| formula | space group | case | measured | theory | remark | result |
|---|---|---|---|---|---|---|
| rutile O2Ti (0 0 1) surface | - | 8.8 Å film | ionisation energy 7.36 eV (single crystal, (001) face, photoelectron spectroscopy) | HSE06 hybrid DFT | - | E_vac − E_VBM 7.30 eV |
| Sn5Ge3Si2 | Cm | Al substituting for Sn (next to 4 Sn), 1 in 15 | - | GGA-PBEsol | - | density of states within about 0.4 eV of the Fermi energy 0.134 states/eV per atom |
| AuCuIn2 (10-10) surface | P-3m1 | 14.6 Å film | - | AM05 | - | work function φ 3.71 eV |
| Si2V | - | (001) slab, about 10 Å thick | - | DFT-LDA | - | work function φ 4.41 eV |
| As4CZr4 (1 0 0) surface | I4/mmm | 9.3 Å film | - | GGA-PBE | - | E_vac − E_VBM 4.41 eV |
| MoO8Ta3 | Cm | - | - | r2SCAN meta-GGA | - | mean atomic volume 13.2 Å³ per atom |
| AsNbPTa | Imm2 | - | - | GGA-PBE | - | ΔHf -0.81 eV atom⁻¹ |
| perovskite CaO3Sn (0 0 1) surface | - | 8.4 Å film | - | DFT-LDA | doubtful: it includes the strain energy of another functional's geometry | E_surf 1.61 J/m^2 |
| alpha-Br3Ti | - | - | - | r²SCAN+rVV10 | - | density of states within about 0.2 eV of the Fermi energy 0.713 states/eV per atom; spin polarisation in the vicinity of the Fermi level 100 %; maximum atom-resolved spin moment 0.889 Bohr magnetons |
| Li2NbO6Ta | Amm2 | - | - | DFT-LDA | - | relative permittivity εr (electronic contribution, averaged over directions) 3.382; static refractive index n(0) averaged over directions 1.839 |
| Hf3S5Se | R3 | ultrathin sheet, 2 layers | - | r²SCAN+D3(BJ) | - | energy of cleavage 0.34 J/m^2 |
| hexagonal SnTi3 (0001) surface | - | 9.5 Å film | - | GGA-PBE | - | work function φ 4.28 eV |
| In2SeS | R3m | sheet, 1 layer | - | r²SCAN+rVV10 | - | computed bandgap energy 2.19 eV |
| GeTe | - | (11-20) slab, about 13 Å thick | - | RPBE | - | CBM depth below vacuum 3.97 eV |
| AlGa3N2P2 | Pm | - | - | MACE-MPA-0 (machine-learned potential) | - | mean atomic volume 15.5 Å³ per atom |
| CdCuMg4O6 | P2/m | - | - | PBEsol0 | - | computed energy of the lowest unoccupied state relative to the highest occupied state 3.617 eV; maximum atom-resolved spin moment 0.699 Bohr magnetons |
| HfO8Ti2V | P2/m | - | - | r2SCAN meta-GGA | - | maximum atom-resolved spin moment 1.008 Bohr magnetons |
| ordered TaAs0.5P0.5 (0 1 0) surface | Imm2 | 6.8 Å film | - | PET-OMat-S (machine-learned potential) | - | E_surf 2.39 J/m^2 |
| Hf2O8TiZr | Pmm2 | nitrogen at the oxygen position (N_O) (site 6 of 8), 6.25% N | - | r²SCANh | doubtful | computed widest band gap in the vicinity of the Fermi level 2.039 eV |
| white tin (Sn) | - | (1 1 0)-oriented surface, 4.1 Å film | Sn (I41/amd): mean surface energy 0.685 J/m² (solid-vapour, at the melting point) | SevenNet-0 (machine-learned potential) | - | E_surf 0.30 J/m^2 |
| wurtzite BeO (11-20) surface | P63mc | 13.5 Å film | - | SCAN | - | E_vac − E_VBM 7.74 eV |
| Mo2Ta (0 0 1) surface | Cmcm | 4.5 Å film | - | MACE-MPA-0 (machine-learned potential) | - | E_surf 2.62 J/m^2 |
| W2NbC3 | Cm | - | - | r2SCAN meta-GGA | - | mean atomic volume 10.8 Å³ per atom |
| Mg5S6SeTeZn3 | Cm | - | - | SevenNet-l3i5+D3(BJ) (machine-learned potential) | - | transverse wave speed cT in a polycrystalline solid 2.281 km/s; Debye temperature ΘD from the average sound velocity 270.1 K |